Compound & Symmetry & Case & Theory & Remark & Result & experiment \\
\hline
TiVO$_4$ (1 0 0) surface & P$\bar{4}$2$_1$m & thickness t = 4.6 Å & GGA-PBEsol & - & work function φ 5.16 eV & - \\
TlSe-type thallium indium telluride & - & - & PET-OMat-S (machine-learned potential) & - & V/N 34.9 A^3/atom & volume 32.38 Å³/atom (diffraction) \\
Y$_2$Ti$_2$GeSi & P4mm & neutral antisite titanium on the yttrium sublattice (next to 1 Ge, 4 Si and 4 Ti), 24-atom simulation cell, with respect to the elemental phases & GGA-PBE & doubtful: it includes the strain energy of another functional's geometry & formation energy 0.26 eV & - \\
MoSi3C4 & P3m1 & neutral Mo vacancy, 32-atom cell, from the pure elements & PET-OMAD-S (machine-learned potential) & - & formation energy 2.89 eV & - \\
PbSiGe$_2$ (0 1 0) surface & Cm & thickness t = 4.2 Å & LDA & - & calculated E$_g$ (direct) 0.755 eV & - \\
GST-225 & Cm & neutral antimony monovacancy (site 2 of 2), 36-atom simulation cell, with respect to the elemental phases & GGA-PBE & - & formation energy 1.26 eV & - \\
Cu5Al & P2/m & (001) surface, 19.0 Å film & MACE-MPA-0 (machine-learned potential) & - & surface energy γ 1.31 J/m^2 & - \\
TaMo3S6Se2 & Pm & neutral S vacancy (site 5 of 6), 24-atom cell & PBE+D3(BJ) & - & average nearest-neighbor outward relaxation at the defect site -0.017 angstrom; max. displacement of host atoms 0.062 angstrom & - \\
stishovite (silicon dioxide) & - & (1 1 0) face, thickness t = 5.9 Å & r²SCAN & - & average nearest-neighbor distance 1.694 angstrom; slab thickness d between the centres of the outermost atoms 5.486 angstrom; closest atom–atom distance 1.654 angstrom & - \\
AuCd & - & (11-20) film, ca. 8 Å thick, outermost cadmium exchanged for indium & PBE+D4 & - & work function φ 4.24 eV & - \\
epsilon-iron monosilicide (0 0 1) surface & - & thickness t = 8.8 Å & SCAN & doubtful & work function φ 4.65 eV & - \\
theta-aluminium oxide (1 0 0) surface & - & thickness t = 17.4 Å & LDA & doubtful: it includes the strain energy of another functional's geometry & surface energy γ 1.18 J/m^2 & Al2O3 (phase not stated): mean surface energy 0.905 J/m² (face) \\